First-principles data

| formula | space group | case | theory | remark | result | observed |
|---|---|---|---|---|---|---|
| Ni2GaBi | Pmn21 | -0.8% biaxial strain in the (001) plane | DFT-PBE | - | near-Fermi-level density of states (DOS, window half-width ≈ 0.2 eV) 0.584 states/eV per atom; elastic strain energy 0.662 meV per atom; mean biaxial stress (tension positive) -0.725 GPa | - |
| trigonal copper indium oxide | No. 156 | same cell size and shape as CuGaO2 | r²SCAN+D3(BJ)-ATM | - | near-Fermi-level density of states (DOS, window half-width ≈ 0.2 eV) 0.418 states/eV per atom; avg. Fermi velocity v_F 2.107 10⁵ m/s | - |
| tetragonal CaTi2Pb2 | No. 129 | - | SCAN | - | near-Fermi-level density of states (DOS, window half-width ≈ 0.2 eV) 1.356 states/eV per atom | - |
| CoCuAl5 | Cm | -1% biaxial strain in the (010) plane | DFT-PBEsol | - | near-Fermi-level density of states (DOS, window half-width ≈ 0.2 eV) 0.431 states/eV per atom; elastic strain energy 1.220 meV per atom; mean biaxial stress (tension positive) -1.336 GPa | - |
| orthorhombic iron monoboride | No. 62 | - | DFT-PBE | - | near-Fermi-level density of states (DOS, window half-width ≈ 0.2 eV) 0.749 states/eV per atom; spin polarisation near the Fermi level -65.97 %; largest on-site spin moment 1.276 Bohr magnetons | ordered moment 1.1 μB (for Fe, 4 K, magnetisation) |
| trigonal RuCo2Si6 | No. 164 | - | DFT-PBEsol | - | near-Fermi-level density of states (DOS, window half-width ≈ 0.2 eV) 0.335 states/eV per atom | - |
| trigonal Hf3Nb3C4 | No. 156 | external pressure of 5 GPa | DFT-PBEsol | - | near-Fermi-level density of states (DOS, window half-width ≈ 0.2 eV) 0.487 states/eV per atom | - |
| cubic perovskite potassium chromium trifluoride | - | - | DFT-PBE | - | near-Fermi-level density of states (DOS, window half-width ≈ 0.2 eV) 0.188 states/eV per atom; spin polarisation near the Fermi level 100 %; largest on-site spin moment 4.063 Bohr magnetons | KCrF3 (C2/m): ordered moment 3.34 μB (for Cr, at 10 K, by neutron diffraction, on a polycrystal) |
| rutile iridium oxide | - | - | DFT (LDA) | - | near-Fermi-level density of states (DOS, window half-width ≈ 0.2 eV) 0.449 states/eV per atom; Voigt–Reuss–Hill shear modulus 107.8 GPa; Hill Young's modulus E_H 291.7 GPa; C11 362.6 GPa; C12 314.4 GPa; C13 241.4 GPa | - |
| trigonal Nb2Mo2CN3 | No. 156 | - | DFT-PBEsol | - | near-Fermi-level density of states (DOS, window half-width ≈ 0.2 eV) 0.257 states/eV per atom | - |
| orthorhombic Ru2NiSi6 | No. 71 | - | DFT-PBE | - | near-Fermi-level density of states (DOS, window half-width ≈ 0.2 eV) 0.364 states/eV per atom | - |
| LaNi2B2C | I4/mmm | - | PBE+SOC | - | near-Fermi-level density of states (DOS, window half-width ≈ 0.2 eV) 0.386 states/eV per atom | - |
| Ni2PClBr2 | - | 2D sheet, uniaxial ΔL/L_0 = +3% along the in-plane direction orthogonal to a shortest lattice vector | RPBE | - | near-Fermi-level density of states (DOS, window half-width ≈ 0.2 eV) 0.425 states/eV per atom; spin polarisation near the Fermi level 9.08 %; largest on-site spin moment 0.876 Bohr magnetons; in-plane uniaxial stress (+ tensile, − compressive) 1.183 N/m | - |
| MoPt2-type WPt2 | - | - | DFT-r2SCAN | - | near-Fermi-level density of states (DOS, window half-width ≈ 0.2 eV) 0.534 states/eV per atom; avg. Fermi velocity v_F 5.835 10⁵ m/s | - |
| cubic LiRhIn2 | No. 225 | - | DFT-PBEsol | - | near-Fermi-level density of states (DOS, window half-width ≈ 0.2 eV) 0.367 states/eV per atom; avg. Fermi velocity v_F 9.065 10⁵ m/s; Voigt–Reuss–Hill shear modulus 42.32 GPa; Hill Young's modulus E_H 111.9 GPa; C11 129.7 GPa; C12 92.24 GPa | - |
| HfNbTi2Si4 | Pmmm | +1.6% biaxial strain in the (100) plane | SCAN | - | near-Fermi-level density of states (DOS, window half-width ≈ 0.2 eV) 0.514 states/eV per atom | - |
| AlB3N2P2 | P3m1 | - | DFT (LDA) | - | near-Fermi-level density of states (DOS, window half-width ≈ 0.2 eV) 0.226 states/eV per atom | - |
| rock-salt YBi | Fm-3m | - | RPBE | - | near-Fermi-level density of states (DOS, window half-width ≈ 0.2 eV) 0.146 states/eV per atom | - |
| trigonal silicon carbide | No. 156 | - | rev-vdW-DF2 | - | near-Fermi-level density of states (DOS, window half-width ≈ 0.2 eV) 0.176 states/eV per atom | - |
| VMoS2Se2 | - | 2D sheet | WC | - | near-Fermi-level density of states (DOS, window half-width ≈ 0.2 eV) 0.474 states/eV per atom | - |
| B1 zirconium nitride | - | (001) biaxial strain, ε = +0.75% | DFT-PBE | - | near-Fermi-level density of states (DOS, window half-width ≈ 0.2 eV) 0.342 states/eV per atom; avg. Fermi velocity v_F 9.932 10⁵ m/s; elastic strain energy 2.291 meV per atom; mean biaxial stress (tension positive) 4.145 GPa | - |
| CaCrO3 | Pm-3m | at 2.5 GPa | BLYP | - | near-Fermi-level density of states (DOS, window half-width ≈ 0.2 eV) 0.762 states/eV per atom; spin polarisation near the Fermi level 95.85 %; largest on-site spin moment 1.816 Bohr magnetons | CaCrO3 (perovskite, Pnma) at ambient pressure: ordered moment 1.2 μB (for Cr, quoted experimental value) |
| RuRh | R-3m | -1.5% biaxial strain in the (11-20) plane | DFT-PBEsol | doubtful: the average over energy may be far from the value at the Fermi level itself, and can even change the other way | near-Fermi-level density of states (DOS, window half-width ≈ 0.2 eV) 1.012 states/eV per atom | - |
| monoclinic IrNi3Ge2Si2 | No. 6 | - | LDA (VWN) | - | near-Fermi-level density of states (DOS, window half-width ≈ 0.2 eV) 0.286 states/eV per atom | - |